Computed values

PBEsol predicts that FeAsSiO (space group P4mm) (remark: not the ground state; doubtful: two programs disagree under PBEsol) has a largest spin moment on one atom of 2.882 μB.
PBEsol predicts that CuLa$_{2}$Si$_{3}$ (space group P$\bar{6}$m2) (fixed La$_{2}$AgSi$_{3}$ cell) has a resistivity at 300 K of 46.3 μΩ cm.
optB88-vdW predicts that MoTi$_{4}$Nb$_{3}$ (space group P4/mmm) has a density of states within about 0.2 eV of the Fermi level of 1.913 states/eV per atom.
LDA gives ZrRh2Cu (space group P4/mmm) a formation energy of -0.62 eV/atom.
PBEsol predicts that SnCu$_{5}$Si (space group P4/mmm) has a density of states within about 0.2 eV of the Fermi level of 0.275 states/eV per atom, a shear modulus (Hill average) of 47.31 GPa, a Young's modulus (Hill average) of 127.0 GPa, an elastic constant C11 of 215.6 GPa, an elastic constant C12 of 72.50 GPa and an elastic constant C13 of 108.1 GPa.
optPBE-vdW gives Cd$_{2}$OS (space group P3m1) (pressure: 1.5 GPa) a volume of 21.0 Å³/atom.
PBEsol gives HgSnSrO$_{2}$Cl$_{2}$ (space group Cm) a formation energy of -1.60 eV/atom.
PBEsol predicts that ZnCdMg$_{2}$S$_{4}$ (space group R3m) has a volume of 22.2 Å³/atom.
rVV10 predicts that ThLi$_{2}$Br$_{6}$ (space group P$\bar{3}$1m) has a theoretical band gap of 3.73 eV.
PBEsol gives Ti2CuAl5 (space group P4/mmm) a bulk modulus of 113 GPa.
PET-MAD-S 1.6 (machine-learned potential) gives W2Mo3N5 (space group P-6m2) a lowest optical phonon at the zone centre (negative if imaginary) of 44.22 cm⁻¹.
r2SCAN gives RuWVTa (space group P4mm) (-4.5% axial strain in the [110] direction) a volume of 14.9 Å³/atom.
PBEsol predicts that Ru$_{3}$Nb$_{2}$Hf (space group P4/mmm) has a density of states within about 0.2 eV of the Fermi level of 1.169 states/eV per atom.
PBEsol gives GaHg$_{2}$CuSe$_{4}$ (space group I$\bar{4}$2m) (remark: without LO-TO splitting) a highest zone-center phonon of 223 cm-1.
HSE06 gives K$_{2}$ClBr (space group R$\bar{3}$m) a theoretical smallest direct gap of 5.709 eV.
r2SCAN+D3(BJ) gives Hf3S5Te (space group R3) a formation energy of -1.73 eV/atom.
r2SCAN+rVV10 predicts that K$_{3}$RbFr$_{2}$H$_{6}$ (space group Cm) has a hole mass (harmonic mean over directions) of 0.795 m_e and an energy of mixing from FrK2H3 and FrRb2H3 in the P-3m1 structure of 1.656 meV/atom.
r2SCAN+SOC gives Mo$_{2}$HfSi$_{2}$C$_{5}$ (space group R3m) (remark: doubtful: the average over energy may be far from the value at the Fermi level itself, and can even change the other way) a density of states within about 0.2 eV of the Fermi level of 0.353 states/eV per atom.
r2SCAN+D3(BJ) predicts that MgBr$_{2}$ (space group P6$_{3}$mc) has a lowest optical phonon at the zone centre (negative if imaginary) of 22.01 cm⁻¹, a mean lattice thermal conductivity at 300 K of 4.354 W/(m K), a lattice thermal conductivity across the c axis at 300 K of 6.193 W/(m K), a lattice thermal conductivity along the c axis at 300 K of 0.675 W/(m K) and a mean lattice thermal conductivity at 300 K with a single isotope of each element of 4.396 W/(m K).
MACE-MPA-0 (machine-learned potential) predicts that Pt$_{2}$V (space group Cmcm) (remark: without LO-TO splitting) has a highest zone-center phonon of 198 cm-1.
LDA predicts that δ′-NbN (space group P6$_{3}$/mmc) (-1.6% axial strain in the [0001] direction) has a theoretical band gap of 0.00 eV. Experiment gives unstrained NbN (Fm-3m) a band gap of 0 eV (a metal, no gap).
HSE06 predicts that PdCo$_{3}$Ni$_{2}$ (space group P$\bar{6}$m2) (-1% (11$\bar{2}$0) biaxial strain) has a theoretical band gap of 0.00 eV.
B3LYP predicts that Ge$_{6}$S$_{2}$Te$_{3}$Se (space group Cm) has a theoretical band gap of 1.09 eV.
LDA gives Fe$_{2}$V (space group I4/mmm) (remark: doubtful) a volume of 11.2 Å³/atom.